hexagonal Y₃CdAlS₇ (P6₃), biaxially strained by +0.75% in the (0001) plane by PBE0@PBE -> calculated smallest direct gap 4.048 eV
rhombohedral InGa₂AlS₆ (R3) by HSE06@PBE -> calculated smallest direct gap 2.115 eV
BiS2 (C2/m), +2% biaxial strain in the (001) plane by DFT (LDA) -> calculated smallest direct gap 1.068 eV
orthorhombic ordered Ge₀.₅Si₀.₅O₂ (Cmmm), biaxially strained by +1% in the (001) plane by HSE03 -> calculated smallest direct gap 4.537 eV
tetragonal Ca₂AlTaO₆ (P4/mmm) by DFT-PBE -> calculated smallest direct gap 2.318 eV
Cu2GaAlO4 (P-3m1), on the lattice of Cu2InAlO4 by DFT-HSE06 -> calculated smallest direct gap 3.357 eV
monoclinic Ta₂O₅ (Cm), +1.5% shear, axes [100] and [010] by DFT-HSE06 -> calculated smallest direct gap 4.656 eV [expt.: unstrained Ta2O5 (Amm2): band gap 4.0 eV (powder, diffuse reflectance)]
tetragonal In₂GaAlP₄ (P4̄m2), with the lattice vectors of In₂GaAlAs₄ by DFT-PBE -> calculated smallest direct gap 0.411 eV
rhombohedral ordered Sn₀.₂₅Si₀.₂₅Ge₀.₅ (R3m), biaxially strained by +0.8% in the (0001) plane by LAK (remark: doubtful: the gap is so narrow that the bands may be crossed or inverted) -> calculated smallest direct gap 0.037 eV
rhombohedral ordered Sc₀.₅In₀.₅N (R3̄m), under 8 GPa pressure by PBE0 -> calculated smallest direct gap 4.818 eV
MgSiO3 (R3c) by SCAN -> calculated smallest direct gap 6.428 eV [expt.: MgSiO3 (enstatite, Pbca): band gap 8.8 eV (300 K, normal-incidence specular reflectance)]
hexagonal InTe (P6̄m2), biaxially strained by +0.75% in the (0001) plane by PBE+D3(BJ) (remark: doubtful: the gap is so narrow that the bands may be crossed or inverted) -> calculated smallest direct gap 0.082 eV [expt.: unstrained InTe (tetragonal TlSe-type, I4/mcm): band gap 0.4 eV (77 K, scanning tunnelling spectroscopy)]